Calculated properties

Ir2NiCuAl4 (space group Cmmm), uniaxially strained by -1.2% along [010]
functional: LDA
V/N: 12.5 Å3/atom

GaAl2 (space group I4/mmm), at 4 GPa
functional: revPBE
V/N: 16.3 Å3/atom

NbW3S7Se (space group P3m1)
functional: revTPSS
remark: doubtful: it includes the strain energy of another functional's geometry
formation enthalpy: -0.82 eV per atom

Sc2GaAlO6 (space group R3), lattice fixed to that of Sc2InAlO6
functional: SevenNet-0 (machine-learned potential)
elastic constant C44: 41.73 GPa
Poisson's ratio (Hill): 0.289
polycrystalline longitudinal sound velocity: 6.685 km s⁻¹
transverse elastic wave velocity in the polycrystal: 3.642 km s⁻¹
Debye temperature from elastic constants: 537.3 K

Pb8SSe7 (space group Amm2), -1% uniaxial strain along [100]
functional: rev-vdW-DF2
uniaxial tensile stress (negative in compression): -1.368 GPa

SnSSe, sheet, +1% biaxial strain in its plane
functional: HSE06
remark: doubtful
electron affinity (EA): 5.19 eV

h-MgO (space group P63/mmc)
functional: GW (G0W0 from PBE)
computed band gap: 5.81 eV
measured: MgO (rocksalt, Fm-3m): band gap = 7.77 eV (300 K)

In (space group Pm-3m)
functional: LDA+SOC
computed band gap: 0.00 eV
measured: In (I4/mmm): band gap = 0 eV (a metal, no gap)

NbAlN2 (space group P-3m1), biaxially strained by -1.2% in the (0001) plane
functional: r2SCAN
remark: doubtful
Fermi-surface average of vF: 4.657 10⁵ m/s

Co3NiSi4 (space group R3)
functional: PBE
DOS within ~0.2 eV of EF: 0.392 states/eV per atom

SrSnTi2O6 (space group P4/mmm)
functional: LAK
remark: doubtful: it includes the strain energy of another functional's geometry
formation enthalpy: -2.96 eV per atom

Ge2CTe6 (space group C222)
functional: MACE-MPA-0 (machine-learned potential)
lowest q = 0 optical phonon frequency ν_opt (minus sign if imaginary): -31.07 cm-1

PbTiO3 (space group Pm-3m), lattice fixed to that of PbHfO3
functional: r²SCAN+SOC
computed minimum vertical band gap: 2.022 eV

1T-HfS2 (space group P-3m1), +2.25% shear strain between [1-100] and [0001]
functional: PBE+D3(BJ)
computed minimum vertical band gap: 1.763 eV

AgMoP2Se6 (space group C2)
functional: r²SCAN+rVV10
magnetic moment: 0.30 Bohr magnetons per atom

Ta4C3N (space group Fmm2), +3.38% shear deformation between [100] and [010]
functional: PBEsol
computed band gap: 0.00 eV

GaAlBN3 (space group P3m1)
functional: HSE06@PBE
computed minimum vertical band gap: 4.520 eV

W4Se7S (space group Cm), biaxially strained by -1% in the (001) plane
functional: PBE0@PBE
computed minimum vertical band gap: 2.312 eV

zinc-blende CdSe (space group F-43m)
functional: MACE-MPA-0 (machine-learned potential)
V/N: 30.3 Å3/atom
measured: CdSe (P63mc): volume = 28.05 Å³/atom (diffraction)

BaCaHfTiO6 (space group F-43m)
functional: HSE06
computed minimum vertical band gap: 3.987 eV

Pd5NiGe3 (space group Amm2), -0.8% biaxial strain in the (001) plane
functional: r2SCAN
DOS within ~0.2 eV of EF: 0.228 states/eV per atom
ΔE vs. the undeformed cell: 1.117 meV per atom
direction-averaged in-plane stress σip (positive for tension): -1.391 GPa

NaCu3O2 (space group R-3m)
functional: SevenNet-0 (machine-learned potential)
elastic constant C44: 4.31 GPa
Poisson's ratio (Hill): 0.475
polycrystalline longitudinal sound velocity: 3.991 km s⁻¹
transverse elastic wave velocity in the polycrystal: 0.869 km s⁻¹
Debye temperature from elastic constants: 120.7 K

LaGa2 (space group P6/mmm)
functional: PET-OMat-S (machine-learned potential)
formation enthalpy: -0.70 eV per atom
measured: formation enthalpy = -207 kJ/mol, or -0.7151 eV/atom (298.15 K, liquid gallium solution calorimetry)

Y3Si2F (space group P-4m2)
functional: r2SCAN
remark: doubtful: it includes the strain energy of another functional's geometry
formation enthalpy: -1.26 eV per atom

Cu2InAlO4 (space group P-3m1), under biaxial strain of +1.6% in the (0001) plane, other dimensions fixed
functional: RPBE
remark: doubtful
hole eff. mass (directional harmonic avg.): 3.294 m₀

HfTi2TaO8 (space group Imm2)
functional: MACE-MPA-0 (machine-learned potential)
Hill-averaged shear modulus GH: 82.94 GPa
VRH Young's modulus: 217.6 GPa
Poisson's ratio (Hill): 0.311
polycrystalline longitudinal sound velocity: 6.603 km s⁻¹
transverse elastic wave velocity in the polycrystal: 3.455 km s⁻¹
Debye temperature from elastic constants: 508.1 K

ScIn2GaO6 (space group P-6m2)
functional: PBE
remark: doubtful
hole eff. mass (directional harmonic avg.): 1.761 m₀

BaAgBi (space group P63/mmc)
functional: PET-OMat-S (machine-learned potential)
remark: without LO-TO splitting
highest optical phonon frequency at Γ: 115 cm-1

AuGaGeSe4 (space group I-4), +6.75% shear deformation between [001] and [100]
functional: HSE06@PBE
computed minimum vertical band gap: 1.127 eV

AlB3N3As (space group Pmm2)
functional: HSE06
computed minimum vertical band gap: 1.814 eV

In2Sn2O7 (space group C2/m), 6 GPa
functional: PBEsol
V/N: 13.9 Å3/atom

wolframite-type InVO4 (space group P2/c)
functional: LDA+U
remark: doubtful: it includes the strain energy of another functional's geometry
total energy with respect to the C2/m structure: -32.85 meV per atom